First-principles data

Co$_3$Ag [Pm$\bar{3}$m, cubic] by EAM (force field) -> G$_H$ 52.99 GPa, Young's modulus E in the Hill approximation 143.2 GPa, Γ-point frequency of the computational cell's topmost phonon branch 260.9 cm^-1, enthalpy of mixing ΔH$_{mix}$ with respect to pure Fm$\bar{3}$m silver and Fm$\bar{3}$m cobalt 176.7 meV per atom, polycrystalline Poisson's ratio ν (Hill average) 0.351, longitudinal sound velocity v$_l$ (polycrystalline) 5.014 km s⁻¹
low cristobalite (silica) by DFT-PBE -> cell volume per atom 15.4 Å³ per atom; vs measured: volume = 14.11 Å³/atom (10 K, diffraction)
hexagonal Mn$_3$Ga(0001) surface, film thickness 6.3 Å by DFT-PBEsol (remark: not the ground state; doubtful: the cells may be in different spin or electronic states, so their differences needn't come from the stated change) -> mean density of states in a window of roughly ±0.2 eV centred on E$_F$ 1.085 states/eV per atom, degree of spin polarisation around E$_F$ -43.46 %, largest local magnetic moment (spin contribution) 2.455 μB
ZrMoTe$_8$(100) surface [P422, tetragonal], film thickness 6.5 Å by vdW-DF-C09 -> mean density of states in a window of roughly ±0.2 eV centred on E$_F$ 0.767 states/eV per atom
hcp Co [P63/mmc], (10-10) surface, 10.8 Å film by SevenNet-l3i5 (machine-learned potential) -> surface energy per unit area 2.12 J/m2; vs measured: Co (β (HCP), P63/mmc): mean surface energy = 2.1 J/m²
SnPb3C2Ge2 [P3m1], (11-20) surface, 4.1 Å film by DFT-PBE -> calculated E$_g$^dir 0.548 eV
ordered Sr$_{0.5}$Ca$_{0.5}$ [P4/mmm, tetragonal], neutral Ca vacancy defect (Vac$_{Ca}$), Sr-rich environment, 32 atoms per supercell by PET-OMat-S (machine-learned potential) -> E$_{form}$ 0.82 eV
In4AlP4Sb [I-4] by MACE-MPA-0 (machine-learned potential) -> elastic stiffness coefficient c$_{44}$ 39.57 GPa
Hf$_2$TiC$_3$(10$\bar{1}$0) surface [P$\bar{3}$m1, trigonal], film thickness 5.6 Å by DFT-PBE -> surface energy per unit area 3.72 J/m2
Mn2Sb [P4/nmm], (100) surface, 3.9 Å film by DFT-PBEsol (remark: not the ground state) -> magnetic moment per atom 2.25 μ_B/atom
BeZnS$_2$ [P3m1, trigonal], ε$_{biaxial}$ = -3%, strain plane (0001) by DFT-PBE -> lattice parameter a 3.531 angstrom, c-axis lattice parameter 6.112 angstrom
wurtzite zinc oxide(10$\bar{1}$0) surface, film thickness 8.4 Å by DFT-PBEsol -> surface energy per unit area 0.99 J/m2
AuZn [P6$_3$/mmc, hexagonal], neutral Au vacancy defect (Vac$_{Au}$), supercell of 32 atoms by DFT-PBEsol (remark: doubtful: the k-mesh, or the interpolation on it, may be too coarse) -> mean density of states in a window of roughly ±0.4 eV centred on E$_F$ 0.277 states/eV per atom
NaLi$_2$H$_3$(10$\bar{1}$0) surface [P$\bar{3}$m1, trigonal], film thickness 13.1 Å by DFT-PBEsol -> film thickness measured between the outermost atomic centers 12.24 angstrom, smallest interatomic separation 1.716 angstrom
Ta$_2$O$_5$ (tantalum pentoxide) [Cmmm, orthorhombic], (110) face, film thickness 3.7 Å by SevenNet-l3i5+D3(BJ) (machine-learned potential) -> surface energy per unit area 0.74 J/m2
MgSn2ZnO4 [Cmmm] by DFT-r2SCAN -> formation enthalpy -1.28 eV atom⁻¹